Simulation summary

Formula  Symmetry  Case  experimental value  Theory  Remark  Result
Mg12Co5Ni  C222  -  -  GGA-PBEsol  -  net moment 0.2 μB/atom
rock-salt PbTe  -  -  volume = 29.18 Å³/atom (diffraction)  WC  -  volume 33 Å³/atom
In$_3$GaAlAs$_5$  R3m  (11$\bar{2}$0) facet, d$_{slab}$ = 8.4 Å  -  GGA-PBE  doubtful: it includes the strain energy of another functional's geometry  surface energy 0.5 J/m2
bcc Fe  -  (0 0 1) facet, d$_{slab}$ = 5.7 Å  Fe (Im-3m): mean surface energy = 2.1 J/m² (generally measured just below the melting point)  GGA-PBEsol  doubtful: it includes the strain energy of another functional's geometry  surface energy 3.0 J/m2
MoSe$_2$  -  two-dimensional structure  -  GGA-PBEsol  -  electron affinity 3.9 eV
IrPtGe$_2$  Pmn2$_1$  (1 0 0) facet, d$_{slab}$ = 5.5 Å  -  r²SCAN  -  mean distance to the nearest neighbour 2.443 Å; distance between the film's outermost nuclei 3.672 Å; shortest distance between two atoms 2.419 Å
SnGeSi$_4$  Imm2  -  -  DFT-LDA  doubtful: it includes the strain energy of another functional's geometry  energy of formation 0.1 eV/atom
CoFe  Cmmm  (010) surface, 6.1 Å film  -  PET-OMat-S (machine-learned potential)  -  surface energy 2.3 J/m2
IrPd2NiGe2  P21/m  (010) surface, 3.8 Å film  -  rVV10  doubtful: it includes the strain energy of another functional's geometry  surface energy 1.5 J/m2
Ta$_2$Se  P4/nmm  -  -  vdW-DF-C09  -  density of states within about 0.4 eV of the Fermi level 0.535 states/eV per atom
MoPt2-type VNi$_2$  -  -  volume = 11.57 Å³/atom (diffraction)  MEAM (force field)  doubtful: it relaxed to a cell whose proportions differ from the given one's by over 8%  volume 12 Å³/atom
Ga$_3$AlAs$_4$  Cm  neutral antisite Ga on the Al sublattice, 32-site supercell  -  GGA-PBE  -  mean outward shift of the defect site's first shell of neighbours 0.012 Å; largest shift of a host atom 0.015 Å
TiNi$_2$Al$_3$  P$\bar{3}$m1  -  -  GGA-PBE  -  energy of formation -0.3 eV/atom
trigonal SSeSn3Te  P3m1  (11-20) facet, d_slab = 4.2 Å  -  r²SCAN  -  surface energy 0.1 J/m2
rhombohedral Sb  -  (0001) facet, d$_{slab}$ = 11.1 Å  -  GGA-PBEsol  -  surface energy 0.3 J/m2
KNaBiNbO$_6$  F$\bar{4}$3m  -  -  GGA-PBEsol  -  mean electron mass 0.27 m_e
NaLaTe$_2$  R$\bar{3}$m  (10$\bar{1}$0) facet, d$_{slab}$ = 7.9 Å  -  GGA-PBEsol  -  electron affinity 3.7 eV
Mn$_4$Ru$_2$SiGe  P$\bar{4}$m2  -  -  GGA-PBEsol  doubtful: the average over energy may be far from the value at the Fermi level itself, and can even change the other way  spin polarisation near the Fermi level 72.92 %
Sb$_4$SSe$_2$Te$_3$  -  neutral vacancy on the Se sublattice (3-fold site) in a sheet, 20-site supercell  -  DFT-LDA  doubtful  ionization energy 4.6 eV
AlAs  -  (110) film, about 12 Å thick  -  PBE0@PBE  -  ionization energy 6.1 eV
TaNbN2  C2  -  -  BLYP  -  density of states within about 0.4 eV of the Fermi level 0.134 states/eV per atom
SiGe  C2/m  (0 0 1) facet, 13.4 Å layer with hydrogen surface passivation  -  GGA-PBEsol  -  surface energy relative to the bulk and H2 molecules 0.382 J/m²
ScAg$_2$  I4/mmm  (1 1 0) facet, d$_{slab}$ = 12.6 Å  -  GGA-PBE  -  work function 4.0 eV
Mg2CdZnTeSO2  Pm  -  -  SevenNet-0 (machine-learned potential)  doubtful: the cell and its end members may not have kept one structure  energy of mixing from Mg2CdZnS2O2 and Mg2CdZnTe2O2 in the Pm structure 48.33 meV/atom
CoNi$_2$PdSi$_8$  Pmm2  -  -  LAK  doubtful: it includes the strain energy of another functional's geometry  energy of mixing from CoNi3Si8 and CoPd3Si8 in the Pmmm structure 13.81 meV/atom
Pb6SSe3Te2  P3m1  neutral S-on-Se antisite (site 1 of 3), 48-atom cell, from the pure elements  -  GGA-PBEsol  -  defect formation energy 0.0 eV
Cu$_2$GeSe$_3$  Cc  (0 1 0) facet, d$_{slab}$ = 11.8 Å  -  r²SCAN  doubtful: it includes the strain energy of another functional's geometry  surface energy 0.4 J/m2
YNbO$_4$  P2$_1$  neutral vacancy on the Nb sublattice, 24-site supercell  -  revPBE  -  net spin moment of the cell 1 μB; largest spin moment on one atom 0.622 μB
InGaAs$_2$  P3m1  (11$\bar{2}$0) facet, d$_{slab}$ = 8.4 Å  -  r²SCAN  doubtful: it includes the strain energy of another functional's geometry  surface energy 0.5 J/m2
CdHgS$_2$  R3m  (11$\bar{2}$0) facet, d$_{slab}$ = 6.3 Å  -  PET-OMat-S (machine-learned potential)  -  surface energy 0.3 J/m2
CsKO  F$\bar{4}$3m  (1 1 0) facet, d$_{slab}$ = 9.3 Å  -  HSE06@PBE  -  theoretical smallest direct gap 2.357 eV
Al$_4$P$_3$As  R3m  (11$\bar{2}$0) facet, d$_{slab}$ = 7.9 Å  -  GGA-PBE  -  electron affinity 4.3 eV